Compound; Symmetry; Case; Method; Volume [Å³ per atom]; expt.
HfSnP2O8; C2, #5; no spin; PBE; 16.4; -
HgCu5S4; C2, #5; -; r2SCAN; 17.3; -
Ta17La2; I4/mmm, #139; -; r2SCAN; 19.8; -
SrThF6; P42/m; no spin; r²SCAN+rVV10; 15.7; -
BaMg(CO3)2 (barium magnesium carbonate); P6_3/m, #176; -; r2SCAN; 12.3; BaMg(CO3)2 (R32): volume = 12.19 Å³/atom (diffraction)
Fe2USiC; Cmcm, #63; no spin; r2SCAN; 12.7; -
MoCrO3; R-3, #148; -; r²SCANh; 10.4; -
Au2RbCs; P-3m1, #164; -; PBE; 48.1; -
HgBaSe2; Pnma, #62; -; r²SCAN+rVV10; 31.2; HgBaSe2 (Pmc21): volume = 30.76 Å³/atom (153 K, diffraction)
NaLiCoS2; P3m1; -; r²SCAN+rVV10; 17.4; -
K2MgCdAs2; Ibam; -; HSEsol; 26.4; -
Mn2Co3NiGe2; P-4m2; -; r2SCAN; 11.8; -
Ca5P8; C2/m, #12; -; r2SCAN; 22.5; -
CeIr2Ge2; P4/nmm; -; LDA; 17.4; volume = 18.14 Å³/atom (diffraction)
CrSbPo; Pca2_1, #29; -; r²SCAN+rVV10; 25.8; -
Ir2Sr3O9; R-3m, #166; -; r²SCAN+rVV10; 12.5; -
CuIr3Na2B4; C2, #5; -; PBE; 14.1; -
FeNa4O3; Cmc2_1, #36; -; r2SCAN; 15.9; FeNa4O3 (Cc): volume = 14.99 Å³/atom (diffraction)
EuCaK4Te4; I222, #23; -; PBE; 45.3; -
FeCoF4; I4_1md, #109; -; r²SCAN+U; 12.0; -
Gd3Pt4Si4; Immm; -; r2SCAN; 18.9; -
Co9Cu2O11; C2/m, #12; -; r²SCAN+U; 9.8; -
Pb2ZnWO6 (lead zinc tungstate); Cm, #8; -; r²SCAN+rVV10; 13.5; -
In3ZnLiP4; P-4m2, #115; -; r2SCAN; 22.3; -
YLuN2; R-3m, #166; -; r2SCAN; 14.0; -
AsSeI; C2/m, #12; -; r2SCAN; 31.0; AsSeI (P21/c): volume = 30.09 Å³/atom (diffraction)
MnSbF8; C2/c, #15; -; r²SCAN+U; 13.5; -
La6Sn3I2Cl4; P-3m1; -; r²SCAN+rVV10; 33.8; -
Ir2LuP2; I4/mmm, #139; -; r2SCAN; 15.2; -
Li9Sn; I41/a; -; r2SCAN; 19.3; -
MnNa2B2O5; Aea2, #41; -; PBE; 13.8; -
KNaAl2S4; I422; -; HSEsol; 21.0; -